Computed values

With r2SCAN, we obtain for BaPdZnIn2 (P4/nmm) an unscreened free-electron (Drude) plasma energy of 4.27 eV, a minimum Drude plasma frequency over polarization directions of 2.66 eV, a lowest plasmon excitation energy of 10.43 eV, a negative of the ratio of the real to the imaginary part of the permittivity at 633 nm of 0.94, a solar absorptance of an opaque sample of 33 % and a luminous transmittance T_lum for a 10 nm thin film of 38 %.

Calculations on Ba3Pt4In2 (C2/m) with r2SCAN yield an unscreened free-electron (Drude) plasma energy of 3.11 eV, a minimum Drude plasma frequency over polarization directions of 2.30 eV, a lowest plasmon excitation energy of 9.71 eV, a solar absorptance of an opaque sample of 48 %, a luminous transmittance T_lum for a 10 nm thin film of 34 % and a width of the photon-energy range with hyperbolic dispersion of 0.00 eV.

With r2SCAN, we obtain for Cr4CoIr3 (I4/mmm) an electronic density of states at the Fermi level N(EF) of 1.24 per eV per atom.

Calculations on Sc9HfAl2 (P4/mmm) with r2SCAN yield a formation energy per atom of -0.1 eV/atom.

With r2SCAN, we obtain for Ca2SiO4 (dicalcium silicate) (C2) a cell volume per atom of 13 Å3/atom. In experiments on Ca2SiO4 (P21/c), the volume is 12.24 Å³/atom (diffraction).

With r2SCAN, we obtain for TaMo (Cmmm) a computed Eg (with SOC) of 0.00 eV.

Calculations on Ca2Pt3CuAl4 (P-4m2) with r2SCAN yield an EFG tensor eigenvalue Vzz for Ca of 1.37 ×10²¹ V/m², a (Vxx − Vyy)/Vzz at the Ca site of 0.25, a size of the Ca NMR quadrupolar coupling CQ of 1.35 MHz, a highest Ca NQR frequency of 0.287 MHz, an EFG tensor eigenvalue Vzz for Cu of 3.69 ×10²¹ V/m² and a (Vxx − Vyy)/Vzz at the Cu site of 0.00.

Calculations on Mn2Al3 (P-1) with r2SCAN (remark: metallic, and in good metals electrons carry most of the heat) yield a Pugh's ductility index (B/G) of 1.23, a longitudinal speed of sound of 6.68 km/s, a vt of 4.17 km/s, a Debye velocity of 4.59 km/s, a Debye temperature of 566 K and a glass limit of κ_lat of 1.4 W m⁻¹ K⁻¹.

Calculations on C17H14O6 (P-1) with r2SCAN+rVV10 yield an energy spacing of the two uppermost valence bands of 0.25 eV.

With r2SCAN, we obtain for Ca2SnO4 (calcium orthostannate) (Pbam) a mean net atomic charge of Ca from Bader analysis of 1.57 e, a mean net atomic charge of Sn from Bader analysis of 2.49 e and a mean net atomic charge of O from Bader analysis of -1.41 e.

Calculations on Ce6NbO12 (R-3) with r2SCAN+U yield a formation energy per atom of -3.7 eV/atom.

With r2SCAN, we obtain for Sr2Au2In3 (C2/m) a CIELAB lightness of 84, a CIE a* of -1, a b* coordinate in CIELAB colour space of 3 and a C* of 3.